Simulation summary

Li₄TiSnO₆ (C2/m) by r2SCAN meta-GGA => density 4.107 g/cm³, mean distance to the nearest neighbour 1.959 Å, lattice constant a 8.096 Å, lattice constant b 6.124 Å, lattice constant c 5.150 Å, β of the conventional cell 113.2 °
Cr₃Si (Pm-3n) by r2SCAN meta-GGA => formation energy -0.15 eV per atom [expt.: formation enthalpy -30 kcal/mol (298 K)]
Rb2K2SrCa3Sb4 (Fmm2) by PET-OMat-S (machine-learned potential) => formation energy -0.78 eV per atom
KHI₂ (I4/mcm) by HSE06+BSE => binding energy of the lowest direct exciton 0.626 eV, energy of the lowest bright exciton 4.188 eV, refractive index at 589 nm with excitons 2.152
Ca₂ZnO₃ (Cc) by B1WC => calculated smallest direct gap 4.085 eV
Lu₂AuZn (Pm) by MACE-MPA-0 (machine-learned potential) => lowest optical phonon at the zone centre (negative if imaginary) 52.60 cm⁻¹
Pb₅SnS₅Te (P3m1), (11-20) biaxial strain, ε = -2% by DFT-LDA => density of states within about 0.4 eV of the Fermi level 0.079 states/eV per atom
GaAlBSb₃ (C222₁) by DFT-LDA => hole mass (harmonic mean over directions) 0.164 m_e
Na₃AlGa₂O₆ (C2/m) by HSE06 hybrid DFT => calculated smallest direct gap 5.753 eV
P2O2Te (I4/mmm) by r2SCAN meta-GGA => volume 14.3 Å³ per atom
CsAgCl₂ (P4/nmm) by HSE06 hybrid DFT => calculated band gap 3.68 eV [expt.: CsAgCl2 (Cmcm): optical gap 4.17 eV (powder, UV-vis spectrum)]
CaLaZnCu (P3m1) by PET-OMat-S (machine-learned potential) => elastic constant C44 16.34 GPa, Poisson's ratio (Hill average) 0.313, longitudinal speed of sound in a polycrystal 3.754 km/s, transverse speed of sound in a polycrystal 1.959 km/s, elastic Debye temperature 219.0 K
PtS (P4₂/m) by GFN1-xTB (tight binding) (remark: without LO-TO splitting) => highest zone-center phonon frequency 371 cm⁻¹
Pb₆MgSe₇ (I4/mmm) by r2SCAN meta-GGA => hole mass (harmonic mean over directions) 0.250 m_e
Fe₇Ga (I4/mmm), (110) biaxial strain, ε = +1.5% by r2SCAN meta-GGA => strain normal to the (110) plane -2.087 %
InGaZnO4 (R3m), -1.5% uniaxial strain along [11-20] by r2SCAN meta-GGA => lowest optical phonon at the zone centre (negative if imaginary) 88.68 cm⁻¹, mean electronic relative permittivity 4.071, long-wavelength refractive index (mean over directions) 2.018 [expt.: unstrained InGaZnO4 (phase not stated): electronic permittivity 3.6]